DFT results

GeBi2Te4 (space group R-3m, rhombohedral) by optB86b-vdW → volume 32.4 Å³/atom [measured: volume = 29.61 Å³/atom (diffraction)]
zincblende GaN(110) surface (space group F-43m, cubic), film 6.4 angstroms in thickness by PET-OMat-S (machine-learned potential) → specific surface energy 1.71 J m-2
B2NAs (space group C2/m), (010) surface, 4.0 Å film by DFT (LDA) → N(E) within ~0.2 eV of EF 0.205 states/eV per atom
Ba2CoO4 (space group Pnma), Pt substituting for Co, 1 in 4 by DFT-HSE06 (remark: not the ground state) → computed energy gap between occupied and unoccupied states 0.000 eV, net spin magnetization integrated over the cell 13 μB, largest atomic spin magnetic moment 3.039 μB
Sn2PtS3Se3 (space group Cm), neutral Se-on-S antisite (site 2 of 3), 36-atom cell by PBE0 → computed max. energy gap near EF 2.528 eV, computed energy gap between occupied and unoccupied states 2.528 eV
NbSTe, two-dimensional crystal by DFT-PBEsol → work function φ 5.08 eV
Al2PAs (space group P3m1, trigonal), neutral vacancy on the aluminum sublattice (V_Al) (site 5 of 6), 48-atom supercell by DFT-r2SCAN → average outward relaxation of the first-neighbor shell around the defect 0.087 Å, largest displacement of a host atom 0.282 Å
alpha-quartz GeO2 (space group P3221), (0001) surface, 9.5 Å film by rigid-ion Morse (force field) → specific surface energy 1.22 J m-2